Comparing methods with experiment: volume

D019 Ni3Sn: calculated: r²SCAN 12.53 Å³/atom; HSE06 12.47 Å³/atom; PBEsol 12.42 Å³/atom | experiment: 12.89 Å³/atom (diffraction)
C5H5CuN3O6 (C2/c): calculated: r2SCAN+rVV10 10.26 Å³/atom | experiment: 10.86 Å³/atom (293 K, diffraction)
Pr2Mn3Cu9As7 (P-6): calculated: r²SCAN 16.13 Å³/atom | experiment: 16.13 Å³/atom (173 K, diffraction)
K2PtS2 (Immm): calculated: PBE 24.97 Å³/atom; PBEsol 23.61 Å³/atom; LDA 22.38 Å³/atom | experiment: 23.82 Å³/atom (diffraction)
Sc2(SeO4)3 (P21/c): calculated: r²SCAN 15.08 Å³/atom | experiment: 15.02 Å³/atom (diffraction)
CaGaSiH (P3m1): calculated: LDA 15.88 Å³/atom; r²SCAN 17.05 Å³/atom; PBE 17.31 Å³/atom | experiment: 17.26 Å³/atom (diffraction)
Na3PaF8 (I4/mmm): calculated: r²SCAN 13.25 Å³/atom; the RPA on the volume (on PBEsol's orbitals) 13.35 Å³/atom; PBEsol 13.47 Å³/atom | experiment: 13.79 Å³/atom (diffraction); 13.38 Å³/atom (100 K, diffraction)
Fe3Sb2O4Br4 (Cmce): calculated: r2SCAN+U+rVV10 21.69 Å³/atom; r2SCAN+rVV10 21.3 Å³/atom | experiment: 21.85 Å³/atom (293 K, diffraction)
C10H16Li4N2O10 (P-1): calculated: r2SCAN+rVV10 8.31 Å³/atom | experiment: 9.04 Å³/atom (295 K, diffraction)
Pb2O(CO3) (P212121): calculated: r2SCAN+rVV10 15.14 Å³/atom; r²SCAN 16.09 Å³/atom | experiment: 15.43 Å³/atom (diffraction)
nalipoite (NaLi2PO4): calculated: r²SCAN 10.45 Å³/atom | experiment: 10.57 Å³/atom (diffraction)
SrCoAs2O7 (P21/c): calculated: r2SCAN+U 13.82 Å³/atom | experiment: 13.77 Å³/atom (297 K, diffraction)
RbVO(PO4) (P212121): calculated: r2SCAN+U 15.73 Å³/atom | experiment: 15.62 Å³/atom (296 K, diffraction)
C9H11CdCl2NO6 (P-1): calculated: r2SCAN+rVV10 10.61 Å³/atom | experiment: 11.44 Å³/atom (300 K, diffraction)
Rb2B12H12 (Fm-3): calculated: r²SCAN 12.26 Å³/atom | experiment: 12.28 Å³/atom (diffraction)
KSmF4 (Pnma): calculated: r²SCAN 14.55 Å³/atom; r2SCAN0 14.4 Å³/atom; PBEsol 14.46 Å³/atom | experiment: 15.10 Å³/atom (diffraction)